Calculated properties

Crystal & Space group & System & Theory & Result & measured \\
\hline
Rb2AgVSe4 & Fddd & - & r²SCAN & lattice constant a 6.010 angstrom; b-axis length 13.90 angstrom; c-axis lattice parameter 24.11 angstrom; density ρ 4.258 g/cc; mean distance to the closest neighbouring atom 2.636 angstrom; closest atom–atom distance 2.305 angstrom & a = 5.995, b = 13.7, c = 23.927 Å (on the paper's own axes) \\
phenacite-type germanium nitride & - & beryllium on the germanium site, 1-in-18 replacement & r²SCAN & lattice constant a 8.035 angstrom; c-axis lattice parameter 3.059 angstrom; mean dopant-site bond length (CN = 4) 1.752 angstrom; per-atom volume change ΔV/V0 -0.768 % & - \\
BaHf2O5 & C2/m & - & HSE & lattice constant a 18.31 angstrom; b-axis length 4.091 angstrom; c-axis lattice parameter 9.819 angstrom & - \\
tetragonal La2RuIrP2O2 & P-4m2 & - & r²SCAN & lattice constant a 4.028 angstrom; c-axis lattice parameter 8.573 angstrom & - \\